DFT results

SnPt₆Ta (P4/mmm) / DFT (r2SCAN) / volume 16.0 Å³ per atom
AlCuZr (Imma) / DFT (PBEsol) / volume 15.9 Å³ per atom
Zn₄HgS₂Te₃ (R3m), -1% (0001) biaxial strain / Stillinger-Weber (force field) / volume 25.4 Å³ per atom
tungsten monocarbide (WC) (P4/nmm) / r2SCAN-L / volume 10.6 Å³ per atom [measured: WC (P-6m2): volume = 10.38 Å³/atom (diffraction)]
α-sodium monouranate / DFT (PBEsol) / volume 13.8 Å³ per atom [measured: Na2UO4 (Pccn): volume = 14.49 Å³/atom (diffraction)]
cubic TaSrO₃, +1.5% (110) biaxial strain / DFT (PBEsol) / volume 13.2 Å³ per atom
ordered Mg₀.₅Cd₀.₅Te (P3̄m1) / DFT-LDA / volume 26.2 Å³ per atom
SnAg₂MgTe₃Se (Ama2) / PET-OMat-S (machine-learned potential) / volume 32.8 Å³ per atom
Sn₂Ti₅HfO (Cm) / SevenNet-0 (machine-learned potential) / volume 16.7 Å³ per atom
PbGe3Si14C2 (Pm), -1% biaxial strain in the (100) plane / DFT (r2SCAN) / volume 19.2 Å³ per atom
CoMn₄Ge (Cmmm) / DFT (PBEsol) (remark: doubtful) / volume 11.1 Å³ per atom
ordered Ir₂Te₁.₂₅S₁.₇₅ (P1), +1.2% (001) biaxial strain / DFT (r2SCAN) / volume 19.2 Å³ per atom
Sn₂AgCu₃S₄Se₂ (P1) / DFT (r2SCAN) / volume 22.1 Å³ per atom
ZrTiSnS6 (P3m1) / rev-vdW-DF2 / volume 21.5 Å³ per atom
HfLa₂MgO₆ (R3̄) / DFT (PBEsol) / volume 12.8 Å³ per atom
Hg2SnSiP4 (I-4) / DFT (PBEsol) / volume 22.9 Å³ per atom